First-principles data

Q: What does AM05 give for orthorhombic Au2CsO4Rb (space group Amm2)?
A: The volume per atom is 24 Å^3/atom.

Q: What does OFR2 give for cubic Mg3NTl (space group Pm-3m)?
A: The volume per atom is 16 Å^3/atom.

Q: What does PBEsol give for tetragonal Cu3Mo3Ru2 (space group P-4m2)?
A: The volume per atom is 13 Å^3/atom.

Q: What does AM05 give for tetragonal CsLiNaS4Ta (space group I-4) (pressure: 1 GPa)?
A: The volume per atom is 27 Å^3/atom.

Task: estimate the LDA result for antiperovskite CSc3Tl.
Answer: volume per atom 18 Å^3/atom

Q: What does PBEsol+D3 give for trigonal Cu2Sn (space group P-3m1)?
A: The volume per atom is 15 Å^3/atom.

Task: estimate the r2SCAN+D3(BJ) result for orthorhombic K2LiNaSSe (space group Pmm2).
Answer: volume per atom 25 Å^3/atom

Task: estimate the PBEsol result for hexagonal vanadium phosphide (VP) (space group P-6m2).
Answer: volume per atom 13 Å^3/atom
In the lab, VP (P63/mmc) shows a volume of 13.62 Å³/atom (diffraction).

Task: estimate the rSCAN result for Mg2SiGeO6 (space group C2/m).
Answer: volume per atom 9 Å^3/atom

Task: estimate the r2SCAN result for Nb2W5 (space group R-3m) (-0.5% biaxial strain in the (0001) plane).
Answer: volume per atom 16 Å^3/atom

Q: What does r2SCAN give for rhombohedral magnesium telluride (MgTe) (space group R3m) (pressure: 2 GPa)?
A: The volume per atom is 32 Å^3/atom.
In experiments on MgTe (P63mc) at ambient pressure, the volume is 33.00 Å³/atom (diffraction).

Task: estimate the SOGGA result for In2Ni2BiSb (space group P-4m2).
Answer: volume per atom 20 Å^3/atom

Q: What does PBEsol give for orthorhombic Br2LiTl (space group Cmcm)?
A: The volume per atom is 29 Å^3/atom.

Task: estimate the PBEsol result for SrLa2Se4 (space group Fd-3m).
Answer: volume per atom 35 Å^3/atom

Task: estimate the PBEsol result for ScGaAl2N4 (space group P3m1) (-1% uniaxial strain along [0001]).
Answer: volume per atom 12 Å^3/atom

Q: What does PET-MAD-S 1.6+D3(BJ) (machine-learned potential) give for orthorhombic iodine monobromide (IBr) (space group Cmcm)?
A: The volume per atom is 37 Å^3/atom.

Task: estimate the HSE06 result for rhombohedral Hf3O (space group R-3c).
Answer: volume per atom 17 Å^3/atom

Task: estimate the PET-OMat-S (machine-learned potential) result for tetragonal Au2SiTe4Zn (space group I-42m).
Answer: volume per atom 30 Å^3/atom

Q: What does r2SCAN+SOC give for rhombohedral Al3AsBi4In2 (space group R3m)?
A: The volume per atom is 33 Å^3/atom.

Q: What does r2SCAN+SOC give for Sr4NiPtCu2P4 (space group Imm2) (+2% biaxial strain in the (001) plane)?
A: The volume per atom is 21 Å^3/atom.

Task: estimate the PBEsol result for orthorhombic CaHf2O6Pb (space group Imm2) (+1% biaxial strain parallel to (100)).
Answer: volume per atom 13 Å^3/atom

Q: What does PBEsol give for ZrWCoSi2 (space group I-4m2) (+3% biaxial strain in the (110) plane)?
A: The volume per atom is 15 Å^3/atom.

Task: estimate the r2SCAN result for K2SeS (space group P63mc).
Answer: volume per atom 32 Å^3/atom

Q: What does revPBE0 give for BaLaS2F (space group P4/nmm) (+0.5% biaxial strain in the (100) plane)?
A: The volume per atom is 27 Å^3/atom.

Task: estimate the r2SCAN result for Zr3Ta3SiAs2 (space group P-62m).
Answer: volume per atom 18 Å^3/atom

Q: What does PBEsol give for cubic In2IrRh (space group Fm-3m)?
A: The volume per atom is 16 Å^3/atom.

Task: estimate the r2SCAN result for GaAl3N2P2 (space group P3m1).
Answer: volume per atom 15 Å^3/atom

Q: What does PBEsol give for orthorhombic Mg3S4Sc (space group Cmmm)?
A: The volume per atom is 17 Å^3/atom.

Q: What does rVV10 give for hexagonal hafnium disulfide (HfS2) (space group P63mc)?
A: The volume per atom is 23 Å^3/atom.

Task: estimate the CHGNet 0.3.0 (machine-learned potential) result for orthorhombic Ge2MoSi2Ti (space group Amm2).
Answer: volume per atom 15 Å^3/atom

Q: What does SevenNet-l3i5 (machine-learned potential) give for monoclinic Ba2Nb2O7 (space group C2/m) (pressure: 16 GPa)?
A: The volume per atom is 14 Å^3/atom.

Q: What does r2SCAN+rVV10 give for rhombohedral BaCuIrNi (space group R3m)?
A: The volume per atom is 21 Å^3/atom.